{"formula": "Ba2PbHf3O9", "sg": "P4/mmm", "xc": "HSE06@PBE", "computed direct band gap [eV]": 4.818}
{"formula": "Y2Zr2O5Se2", "sg": "I4/mmm", "case": "at 4 GPa", "xc": "DFT-LDA", "computed direct band gap [eV]": 1.345}
{"formula": "ordered Sc0.25Al0.75N", "sg": "#221", "case": "at 12 GPa", "xc": "PBE0", "computed direct band gap [eV]": 4.085}
{"formula": "polar orthorhombic zirconium(IV) oxide", "case": "+2% biaxial strain in the (100) plane", "xc": "DFT-LDA", "computed direct band gap [eV]": 3.850, "lab value": "unstrained ZrO2 (monoclinic, P21/c): smallest direct gap 5.3 eV (electron energy loss spectroscopy)"}
{"formula": "SnGeN2", "sg": "Ima2", "case": "+1% biaxial strain in the (001) plane", "xc": "HSE06@PBE", "computed direct band gap [eV]": 2.080}
{"formula": "C2 Hf1 Si1", "sg": "#160", "xc": "HSE06@PBE", "computed direct band gap [eV]": 2.132}
{"formula": "ordered In0.5Al0.5P", "sg": "#216", "xc": "PBE0", "computed direct band gap [eV]": 2.688, "lab value": "In0.5Al0.5P (alloy, F-43m): smallest direct gap 2.61 eV (film, 6e+17 carriers per cm³, p-type cladding layer in laser structure, photoreflectance)"}
{"formula": "ordered Mg0.25Hg0.75Se", "sg": "#6", "xc": "TASK", "computed direct band gap [eV]": 0.809}
{"formula": "MgO (magnesium monoxide)", "sg": "#136", "xc": "HSE", "computed direct band gap [eV]": 5.270, "lab value": "MgO (Fm-3m): band gap 8.0 eV (probably optical gap)"}
{"formula": "paraelectric lithium metaniobate", "xc": "GW (G₀W₀@PBE)", "computed direct band gap [eV]": 3.745, "lab value": "LiNbO3 (R3c): smallest direct gap 3.9 eV (single crystal, 298 K, direct transition)"}
{"formula": "Mn1 S3 Sb1", "sg": "#148", "case": "-2.4% biaxial strain in the (0001) plane, other dimensions held", "xc": "HSE", "computed direct band gap [eV]": 1.157, "maximum atom-resolved spin moment [μB]": 3.280}
{"formula": "Ba1 Ca1 O6 Ti2", "sg": "#99", "case": "-1.5% biaxial strain in the (001) plane", "xc": "HSEsol", "computed direct band gap [eV]": 3.984}